Computed values

crystal; symmetry; case; functional; remark; result; observed
Ta2Nb5; C2/m, #12; -; PBEsol; -; volume 17.5 A^3/atom; -
Np; P4/nmm, #129; ε_biax = +2.4% in the (001) plane; r2SCAN; -; computed band gap 0.00 eV; unstrained Np (β, P4/nmm): band gap 0 eV (metallic, no gap)
Ti4CoNi3; Cm, #8; 25% unlike-species pairs, Cm ordering; PET-OMat-S (machine-learned potential); -; configurational energy relative to the ordered Cm structure containing 50% unlike pairs -7.417 meV per atom; -
C18H12N2S2; P-1, #2; -; r²SCAN+D3(BJ); -; ΔEf -0.02 eV/atom; -
HfSnO4; Pmn21, #31; +2% strain applied along the [001] axis; LDA; -; "strain-induced change in total energy 1.623 meV per atom; uniaxial stress (tension positive) 2.228 GPa"; -
FePt2Ag; P4/mmm, #123; -; PET-OMat-S (machine-learned potential); without LO-TO splitting; top zone-centre optical mode 243 cm⁻¹; -
MnRhNiAl; Pmmm, #47; -; PBEsol; -; "cell parameter a 3.156 Å; cell length b 3.952 Å; c-axis lattice parameter 4.047 Å; density 8.011 g cm⁻³; mean nearest-neighbour (NN) spacing 2.529 Å"; -
Ta2Ni7; C2/m, #12; -; MGGAC; -; near-Fermi-level density of states (DOS, window half-width ≈ 0.2 eV) 0.657 states/eV per atom; -
SrBiFeNbO6; R3, #146; -; r2SCAN; -; volume 13.2 A^3/atom; -
CaBe2Ge2-type YIr2Si2; -; -; PBEsol; -; near-Fermi-level density of states (DOS, window half-width ≈ 0.2 eV) 0.499 states/eV per atom; -
Rh2Cu3; R-3m, #166; -; HSE06; -; lowest zone-centre optic mode frequency (negative when imaginary) 67.00 cm⁻¹; -
NaPdSb; P63/mmc, #194; -; r²SCAN+SOC; -; ΔEf -0.43 eV/atom; -
BaAgAl6; P4/mmm, #123; using the BaAgZn6 cell parameters; HSE06; -; computed band gap 0.00 eV; -
Nb3MoRu2; P4/mmm, #123; -; PBEsol; -; lowest zone-centre optic mode frequency (negative when imaginary) 90.22 cm⁻¹; -
Ti4Co3IrSb4; P-43m, #215; -; HSE06; -; ΔEf -0.71 eV/atom; -
LiSbO3; R-3c, #167; -; r²SCANh; -; volume 10.3 A^3/atom; LiSbO3 (Pnna): volume 10.78 Å³/atom (diffraction)